- Co5Ge (space group P4/mmm, tetragonal): DFT-r2SCAN formation energy 0.0 eV/atom
- BaSrCuGaO3Se (space group P4/nmm, tetragonal): r²SCAN+rVV10 formation energy -2.2 eV/atom
- TaSiAs (space group P4/nmm, tetragonal): vdW-DF-cx volume 16 Å³/atom; vs experiment: volume 16.03 Å³/atom (diffraction)
- Y3AlThGe3O14 (space group R-3m, rhombohedral): DFT-r2SCAN volume 11 Å³/atom
- Al2TeS4 (space group P4/mcc, tetragonal): DFT-r2SCAN (remark: the magnetic order is undecided) net magnetic moment 0.1 μB/atom
- HgPtS2 (space group P2_1/c, monoclinic): r²SCAN+rVV10 density 9.28 g/cm³, energy above competing phases 24 meV/atom, cohesive energy 3.62 eV/atom
- Nb4CN3 (space group P-6m2, hexagonal), (11-20) surface plane: DFT-r2SCAN surface energy 2.8 J/m2
- CoSc2AsI2 (space group P3m1, trigonal), (11-20) surface plane, spin polarization neglected: r²SCAN+rVV10 surface energy 0.9 J/m2
- In3AsSe3 (space group Cm, monoclinic), (20-1) surface plane: DFT-r2SCAN (remark: may be polar) surface energy 0.5 J/m2
- RhZnSb (space group Fm-3m, cubic): r²SCAN+rVV10 formation energy -0.4 eV/atom
- Bi14Mg3Ni5As2O48 (space group P2, monoclinic): r²SCAN+U volume 12 Å³/atom
- La2Pb5Sn3 (space group P4/mmm, tetragonal): DFT-r2SCAN formation energy -0.4 eV/atom